| compound | symmetry | measured | method | K_0 [GPa] |
|---|---|---|---|---|
| cubic perovskite barium zirconate | - | - | revTPSS | 159 |
| chalcopyrite CuAlS2 | I-42d | bulk modulus 99 GPa (300 K, X-ray diffraction under pressure) | revPBE+D3 | 92 |
| scheelite-type BaWO4 | I41/a | bulk modulus 57 GPa | B3LYP | 56 |
| orthorhombic BeSiN2 | Pna21 | - | r2SCAN0 | 248 |
| orthorhombic chromium(III) oxychloride | No. 59 | bulk modulus 29 GPa (orthorhombic FeOCl-type layered ambient phase, single crystal, single-crystal x-ray diffraction in diamond anvil cell) | LDA | 48 |
| RbTiO(PO4) | Pna21 | - | rVV10 | 84 |
| dolomite (calcium magnesium carbonate) | - | bulk modulus 94.8 GPa (trigonal, 298 K, adiabatic, Hill average from measured single-crystal stiffnesses, ultrasonic pulse) | PET-MAD, Reuss's bound at 300 K, on a structure that the potential relaxed and DFT didn't | 88 |
| ferrosilite (ferrous metasilicate) | No. 61 | bulk modulus 101 GPa (ferrosilite (orthopyroxene)) | r2SCAN0 | 97 |
| C15 ZrMo2 | - | bulk modulus 200.4 GPa (C15 Laves, polycrystal, sample with 5% Mo, corrected for porosity, ultrasonic pulse-echo) | PBE+D3 | 200 |
| hexagonal close-packed ruthenium | - | bulk modulus 327 GPa (hcp) | HSE06+D3 | 398 |
| half-Heusler zirconium nickel tin | - | - | PBE | 122 |
| body-centered tetragonal indium | - | bulk modulus 41.1 GPa (300 K) | PBEsol, Reuss's bound at 300 K, on the crystal relaxed again in that | 39 |
| dwornikite (NiSO4·H2O) | - | bulk modulus 60 GPa (monoclinic kieserite type (alpha), high-pressure crystallography) | RPBE | 51 |
| C49 zirconium disilicide | - | - | r2SCAN | 131 |
| trippkeite copper(II) metaarsenite | - | - | optB86b-vdW, Reuss's bound, as under hydrostatic pressure | 31 |
| cubic barium hexaboride | No. 221 | - | revTPSS | 148 |
| chromite (FeCr2O4) | - | bulk modulus 203.3 GPa (chromite, spinel, single crystal, 298 K, adiabatic) | BEEF-vdW | 160 |
| cubic Ca3Cr2Si3O12 | No. 230 | bulk modulus 155 GPa (uvarovite, powder, 298 K, Birch fit with B' fixed at 5, high-pressure X-ray diffraction) | optB86b-vdW | 154 |
| calcite (calcium carbonate) | - | bulk modulus 73.3 GPa (295 K, Voigt-Reuss-Hill average of measured elastic constants) | HSEsol, Reuss's bound, as under hydrostatic pressure | 80 |
| hedenbergite (CaFeSi2O6) | - | bulk modulus 119 GPa (hedenbergite, powder, isothermal, pressure derivative assumed 4, static compression) | r2SCAN+U, Reuss's bound, as under hydrostatic pressure | 112 |
| MnSiO3 | P21/c | bulk modulus 102 GPa (clinopyroxene P21/c) | LDA, Reuss's bound, as under hydrostatic pressure | 75 |
| smithsonite (ZnCO3) | R-3c | bulk modulus 124 GPa | vdW-DF-cx, Reuss's bound, as under hydrostatic pressure | 124 |
| CsCl-type cesium iodide | - | bulk modulus 12.6 GPa (CsCl type, 286 K, adiabatic, from single-crystal constants, ultrasonic pulse) | HSEsol | 12 |
| scheelite-type calcium tungstate | - | bulk modulus 78 GPa | PBEsol | 82 |